DFT results

r2SCAN+U gives BaY2NiO5 (Immm) a computed least direct gap of 2.96 eV. As measured, it has a band gap of 2.3 eV (photoemission and inverse photoemission). r²SCAN gives Pd4Se (P-421c) a formation energy of -0.17 eV/atom. r2SCAN+rVV10 gives AlLuO3 perovskite a density of 8.43 g/cm³, an energy above competing phases of -7 meV/atom and a cohesive energy of 7.06 eV/atom. Measurements on it find a density of 8.34 g/cm³ (perovskite, single crystal). r2SCAN+rVV10 predicts that the I4Ta (101) surface (C2/m) has a surface energy of 0.13 J/m2. r2SCAN+rVV10 gives MoTa7 (Cmmm) a volume of 17.6 Å³/atom. HSE06+D3 gives wurtzite-stannite CdCu2Se4Si a net magnetic moment of 0.00 μB/atom. Boltzmann equation in r2SCAN+rVV10, with Cd's mass set to 200.6 predicts that Cd2MgTe3 (Imm2) (temperature: 300, mass of: Cd, mass: 200.6) has a share of the lattice thermal conductivity that is tunnelling between modes at 300 K by the Boltzmann equation in r2SCAN, with one element's mass changed of 1.83 %, a share of the heat-carrying phonons' scattering that is by four-phonon collisions at 300 K by the Boltzmann equation in r2SCAN, with one element's mass changed of 22.7 %, a free path beyond which half of the heat is carried at 300 K by the Boltzmann equation in r2SCAN, with one element's mass changed of 173.6 nm, a lattice thermal conductivity along a at 300 K by the Boltzmann equation in r2SCAN, with one element's mass changed of 2.78 W/(m K), a lattice thermal conductivity along b at 300 K by the Boltzmann equation in r2SCAN, with one element's mass changed of 3.55 W/(m K) and a lattice thermal conductivity along c at 300 K by the Boltzmann equation in r2SCAN, with one element's mass changed of 3.28 W/(m K). r²SCAN predicts that the Na2NbO12PSi2Ti (111) surface (Cc) has a surface energy of 1.04 J/m2.